Computed values

AlSiS3 in P-31m by r2SCAN+D3(BJ) => m_e* 0.43 m0
Pd4Bi3 in I4/mmm by HSE06 hybrid DFT => calculated band gap 0.00 eV
Hf2TaSi2 in P4/mbm, (100) surface, 10.2 Å film by DFT (PBEsol) => near-Fermi-level density of states (DOS, window half-width ≈ 0.2 eV) 0.749 states/eV per atom
Co4Pd in R-3m, (11-20) surface, 5.1 Å film by r2SCAN meta-GGA => net magnetic moment μ 1.61 μ_B/atom
InAl2NAs2 in I-4m2, neutral N vacancy (VN), pure-element reservoirs, 30-atom supercell by DFT (PBEsol) => E_f 2.18 eV
LaCuSTe in P21/c by DFT (PBEsol) => polycrystalline shear modulus in the Voigt-Reuss-Hill approximation 37.55 GPa, Young's modulus (Voigt–Reuss–Hill average) 95.43 GPa, ν_H 0.271, longitudinal wave velocity of the polycrystalline aggregate 4.237 km/s, v_t (polycrystal) 2.376 km/s, Debye characteristic temperature from elastic data 278.4 K
Ag6TaNbS8 in P-4m2, neutral Ag vacancy (VAg) (site 2 of 3), simulation box of 32 atoms by HSE06 hybrid DFT => calculated largest spacing between adjacent energy levels near the Fermi level 2.520 eV, calculated occupied-unoccupied gap 0.000 eV
CsCl-type CoSi in Pm-3m, Cu substituting for Co, 1 in 16 by DFT-LDA (remark: doubtful) => ΔE_sub 1.66 eV
MoPbO4 in I41md by SevenNet-l3i5 (machine-learned potential) => volume 14.9 A^3/atom; vs experiment: MoPbO4 (I41/a): volume = 14.90 Å³/atom (diffraction)
ZnTe in P-3m1, neutral H interstitial, 36-atom cell, Zn-rich by rVV10 (remark: doubtful) => E_f 1.30 eV
Sr2Sb(100) in I4/mmm, 7.4 Å thin film by HSE03 => calculated band gap 0.00 eV
GaB2P3 in P3m1, Zn incorporated on the Ga sublattice (ZnGa) (site 1 of 2), 1/8 substitution by r2SCAN meta-GGA => unit cell dimension a 3.393 Å, c 17.12 Å, average distance from the dopant site to its 4 nearest neighbors 2.234 Å, relative change in volume per atom -0.663 %
Ca2RuH6(111) in Fm-3m, 8.2 Å thin film by HSE12s => valence band maximum below the vacuum level 4.88 eV
MoRuAl(110) in I4mm, 10.4 Å thin film by HSE06 hybrid DFT => WF 4.66 eV
Ti4FeZn(110) in P4/mmm, 10.4 Å thin film by HSE06 hybrid DFT => WF 4.24 eV
SrPtIn(10-10) in P-62m, 13.1 Å thin film by HSE06 hybrid DFT => WF 2.51 eV
CaY3 in P-6m2, Zr incorporated on the Y sublattice (ZrY) (next to 12 Y), 1/27 substitution by r2SCAN+D3(BJ)-ATM => near-Fermi-level density of states (DOS, window half-width ≈ 0.4 eV) 1.552 states/eV per atom
La3YPt8 in Cm, Ba incorporated on the La sublattice (BaLa) (next to 4 La and 12 Pt), 1/9 substitution by PET-OMat-S (machine-learned potential) => ΔE_sub 1.11 eV
La3RhO7 in Cmcm by PBEsol+SOC => near-Fermi-level density of states (DOS, window half-width ≈ 0.4 eV) 0.411 states/eV per atom, highest spin magnetic moment among all atomic sites 0.954 Bohr magnetons, highest atom-resolved orbital moment m_L in absolute value 0.131 Bohr magnetons
AuTlSb in Pna21, Ag incorporated on the Tl sublattice (AgTl) (site 2 of 2), 1/8 substitution by HSE06 hybrid DFT => ΔE_sub 0.61 eV
Sr3TaTi2O9 in P-3m1, neutral Sr vacancy (VSr) (site 1 of 2), simulation box of 30 atoms by r2SCAN meta-GGA => near-Fermi-level density of states (DOS, window half-width ≈ 0.4 eV) 0.000 states/eV per atom
BaIn2Te4(101) in P4/nbm, 5.4 Å thin film by HSE06 hybrid DFT => surface formation energy 0.20 J m-2
TaRu2In in P4/mmm, Tl incorporated on the In sublattice (TlIn), 1/8 substitution by MS1 (remark: doubtful: it includes the strain energy of another functional's geometry) => ΔE_sub 1.23 eV
ZrRh2Cu in P4/mmm, neutral Zr vacancy (VZr), simulation box of 32 atoms by SOGGA => near-Fermi-level density of states (DOS, window half-width ≈ 0.4 eV) 0.989 states/eV per atom